## BeCd₂S₂Se (P3m1, #156)
DFT-PBE results
calculated band gap: 1.49 eV

## GeGa₂Te₄, atomically thin sheet
HSEsol results
calculated band gap: 0.00 eV

## Ni2InSb (Pmma), -1% uniaxial strain along [001]
DFT-PBE results
calculated band gap: 0.00 eV

## tetragonal potassium hexachlorostannate
rSCAN results
calculated band gap: 3.14 eV

## AuCrO₂ (R3̄m, #166)
DFT-PBEsol results
calculated band gap: 0.48 eV

## SbNi3 (Pmmn)
DFT-PBE results
calculated band gap: 0.00 eV

## monoclinic Gd2O3 (C2/m), -2.4% biaxial strain in the (001) plane
DFT-PBEsol results
calculated band gap: 2.90 eV
experimental value: Gd2O3 (C2/m): optical gap = 5.1 eV (roughly, at an unstated temperature, by electron energy-loss spectroscopy, on a thinned polycrystal)

## InBNAs (P6̄m2, #187)
vdW-DF-cx results
calculated band gap: 0.66 eV